ordered W$_{0.5}$Mo$_{0.5}$O$_3$ (space group P4cc) (-0.5% biaxial strain in the (001) plane) was studied in PBEsol, where its mean atomic volume equals 13.3 Å³ per atom.
ordered W$_{0.5}$Mo$_{0.5}$SSe (space group P$\bar{6}$m2) was studied in PBE+D3(BJ), where its mean atomic volume equals 18.5 Å³ per atom.
Co$_3$Ir$_2$Si$_{10}$ (space group R$\bar{3}$m) (-2.4% biaxial strain in the (010) plane) was studied in r²SCAN, where its mean atomic volume equals 13.2 Å³ per atom.
Within PET-MAD-S 1.6 (machine-learned potential), lead sesquioxide (Pb$_2$O$_3$) (space group P2$_1$/c) (+1.2% uniaxial strain along [100]) is found to have a mean atomic volume of 15.8 Å³ per atom. In experiments on unstrained Pb2O3 (P21/c), the volume is 15.28 Å³/atom (diffraction).
zinc sulphide (ZnS) (space group P6$_3$mc) (+1.5% uniaxial strain along [0001]) was studied in PBEsol, where its mean atomic volume equals 19.4 Å³ per atom. In the lab, unstrained ZnS (16-layer polytype, P63mc) shows a volume of 19.78 Å³/atom (diffraction).
LuYSc2O6 (space group Imm2) was studied in MACE-MPA-0 (machine-learned potential), where its mean atomic volume equals 12.7 Å³ per atom.
SrSnS$_3$ (space group R3m) (at 4.5 GPa) was studied in rev-vdW-DF2, where its mean atomic volume equals 22.5 Å³ per atom.
MnFe$_2$Si (space group Fm$\bar{3}$m) was studied in r²SCAN (remark: not the ground state; doubtful), where its mean atomic volume equals 11.0 Å³ per atom. In the lab, MnFe2Si (Fm-3m) shows a volume of 10.92 Å³/atom (diffraction).